Computed values

With HSE, we obtain for BaCo2C2 (space group I4/mmm) an E_form of 0.27 eV per atom. Calculations on V2Ti2CN3 (space group Pm) with r2SCAN+rVV10 (remark: doubtful: it includes the strain energy of another functional's geometry) yield an E_form of -1.47 eV per atom. With r2SCAN+rVV10, we obtain for CoNiRu4 (space group P4/mmm) an average volume per atom of 12.4 Å3/atom. With HSE, we obtain for PbO (lead monoxide) (space group Fm-3m) (at the lattice parameters of BaO) a calculated lowest direct bandgap of 0.626 eV. Measurements on unstrained PbO (P4/nmm) find a smallest direct gap of 2.84 eV (300 K, optical absorption). Calculations on Hf3Cu (space group P4/mmm) with HSE yield an E_form of -0.04 eV per atom. With HSE, we obtain for InSrNaF6 (space group P312) an E_form of -3.19 eV per atom. Calculations on In2PAs (space group P3m1) with r²SCAN yield a theoretical density of 5.141 g/cm^3, an average nearest-neighbor distance ⟨dNN⟩ of 2.588 Å, an a-axis lattice constant of 4.239 Å, a cell parameter along the c axis of 13.93 Å and an As-site bond length averaged over the 4 nearest neighbours of 2.625 Å. With r²SCAN, we obtain for Co2ZrAs2 (space group I4/mmm) (at the lattice parameters of ZrCo2P2) an average nearest-neighbor distance ⟨dNN⟩ of 2.319 Å and an As-site bond length averaged over the 5 nearest neighbours of 2.208 Å. With GGA-PBEsol, we obtain for KAgF2 (space group P63/mmc) (+3% biaxial strain in the (11-20) plane) a total energy per atom referenced to zero strain of 5.480 meV atom⁻¹ and an average in-plane stress (tensile positive) of 1.846 GPa. Calculations on ZnMg2SSe2 (space group Imm2) with mBEEF yield an average volume per atom of 24.0 Å3/atom. Calculations on δ-SnAu (space group P63/mmc) with MACE-MPA-0 (machine-learned potential) yield an average volume per atom of 23.8 Å3/atom. Measurements on it find a volume of 22.35 Å³/atom (diffraction). Calculations on SnInF5 (space group Immm) (+0.75% isotropic strain within the (001) plane) with SevenNet-0 (machine-learned potential) yield a total energy per atom referenced to zero strain of 0.837 meV atom⁻¹ and an average in-plane stress (tensile positive) of 0.841 GPa. Calculations on PbS (space group R3m) with GGA-PBEsol yield a frequency of the lowest Γ-point optical mode (negative values denote imaginary frequencies) of 33.59 cm⁻¹. Calculations on Mg5S3Se2 (space group Cm) (+1.2% biaxial strain in the (001) plane) with r²SCAN yield a calculated lowest direct bandgap of 3.548 eV. Calculations on BiCa2SbO6 (space group R-3) (at the lattice parameters of Ba2BiSbO6) with r²SCAN yield a frequency of the lowest Γ-point optical mode (negative values denote imaginary frequencies) of 69.76 cm⁻¹. Calculations on full-Heusler SnCo2Sc (under 15 GPa pressure) with HSE yield a total magnetic moment per atom of 0.52 μB per atom. As measured, SnCo2Sc (Fm-3m) at ambient pressure has a saturation moment per atom of 0.255 μB (at 4.2 or 5 K). Calculations on IrRbAgKH6 (space group F-43m) with r2SCAN+SOC yield an E_form of -0.13 eV per atom. Calculations on normal spinel V2ZnO4 with GGA-PBEsol (remark: not the ground state) yield a frequency of the lowest Γ-point optical mode (negative values denote imaginary frequencies) of -28.16 cm⁻¹. Calculations on GaPt7 (space group Fm-3m) (at the lattice parameters of Rh7Ga) with r²SCAN yield a calculated energy gap of 0.00 eV. With GGA-PBEsol, we obtain for PdV (space group Pm-3m) a total magnetic moment per atom of 1.07 μB per atom. With GGA-PBEsol, we obtain for In2Ti3 (space group R-3m) a density of states N(E) averaged over approximately EF ± 0.2 eV of 0.978 states/eV per atom, a degree of spin polarisation around EF of -28.16 %, an isotropic shear modulus μ (Hill approximation) of 38.02 GPa, an aggregate Young's modulus Y (VRH) of 102.2 GPa, an elastic stiffness c11 of 194.1 GPa and an elastic stiffness c12 of 92.36 GPa. With LDA, we obtain for CaGeO (space group P4/nmm) an E_form of -2.02 eV per atom. With r²SCAN, we obtain for Zr2TaNbGe2 (space group Immm) (-1.5% biaxial strain in the (001) plane) (remark: without LO-TO splitting) a highest-frequency Γ mode without LO–TO splitting of 285 cm⁻¹. Calculations on YCd2AsO6 (space group R3) with MACE-MPA-0 (machine-learned potential) yield an average volume per atom of 12.6 Å3/atom.